Computed values

r2SCAN+rVV10 predicts that rhombohedral YOF (space group R-3m) has a magnetic moment of 0.00 μB/atom. r2SCAN gives Al2S3 (space group Cc) a shear modulus of 26 GPa and an elastic modulus (E) of 63 GPa. r2SCAN gives KInSe2 (space group Pbca) an atomic volume of 32.7 Å³/atom. In the lab, KInSe2 (C2/c) shows a volume of 31.17 Å³/atom (diffraction). r2SCAN predicts that ScSe (space group P-6m2) has a magnetic moment of 0.44 μB/atom. GW (G₀W₀@r2SCAN) predicts that HgCdTe2 (space group I-42d) (start: r²SCAN) has a calculated band-gap energy of 0.65 eV. r2SCAN+rVV10 gives Cs4CuTa3F22 (space group P-1) a formation energy from the elements of -3.27 eV/atom. r2SCAN gives Pb4TiGe3O12 (space group R3m) a volumetric mass density of 6.34 g cm⁻³, a formation energy with respect to competing phases of 494 meV per atom and a cohesive energy per atom of 4.46 eV/atom. r2SCAN gives La3Pd4 (space group R-3) a shear modulus of 17 GPa and an elastic modulus (E) of 47 GPa.